DFT results

Formula; Space group; Functional; Calculated band gap [eV]; experiment
rhombohedral Sr6YAlB6O18; R-3, #148; HSE; 6.74; -
cubic NbYBa2O6; Fm-3m, #225; r2SCANh; 4.38; band gap 3.8 eV (powder, diffuse reflectance)
tetragonal HgPd6Te2; I4mm, #107; r2SCAN+rVV10; 0.00; -
tetragonal Ga3Cu3SiSe8; P-4, #81; HSE; 1.98; -